Calculated properties

At the r2SCAN level, Co4Sn in R-3m shows a net magnetic moment of 1.48 μB per atom.
According to r2SCAN, NbTi<sub>2</sub>Sb in Ama2, No. 40 ((001)-plane biaxial strain: -0.75%) has a density of states within about 0.2 eV of the Fermi level of 1.267 states/eV per atom, an energy relative to the unstrained cell of 0.928 meV/atom and a mean in-plane stress, positive in tension of -1.166 GPa.
At the HSE06 level, AlMg<sub>2</sub>LiSe<sub>4</sub> in I-4, No. 82 shows a density of 3.354 g/cm³, a mean distance to the nearest neighbour of 2.462 Å, a lattice constant a of 5.808 Å, a lattice constant c of 11.69 Å and a mean distance from the Mg site to its 4 nearest neighbours of 2.580 Å.
According to MACE-MPA-0 (machine-learned potential), AuCsTe in Cmcm, No. 63 has a volume of 45.2 Å³ per atom. When AuCsTe (Pmma) is measured, the volume is 39.55 Å³/atom (diffraction).
According to PBEsol, USbTe in P4/nmm, No. 129 has an elastic constant C13 of 38.68 GPa, an elastic constant C33 of 111.5 GPa, an elastic constant C44 of 39.87 GPa, a largest spin moment on one atom of 2.280 μB and a Poisson's ratio (Hill average) of 0.285. When it is measured, the ordered moment is 1.93 μB (tetragonal P4/nmm, single crystal, for U, magnetization).
According to r2SCAN, IrCoNb<sub>2</sub> in Pmn2<sub>1</sub>, No. 31 ((010)-plane biaxial strain: -4.5%) has a lattice constant a of 4.124 Å, a lattice constant b of 5.908 Å, a lattice constant c of 5.081 Å, a density of 11.72 g/cm³, a mean distance to the nearest neighbour of 2.532 Å and a shortest distance from Ir to its first shell of neighbours of 2.584 Å.
At the PBEsol level, La<sub>5</sub>P<sub>4</sub>Sb in C2/m, No. 12 shows a volume of 28.0 Å³ per atom.
At the PBEsol level, MnCu<sub>2</sub>SbS<sub>4</sub> in Fmm2, No. 42 (uud state) shows a density of states within about 0.4 eV of the Fermi level of 0.415 states/eV per atom, a spin polarisation near the Fermi level of 15.04 % and a largest spin moment on one atom of 3.633 μB.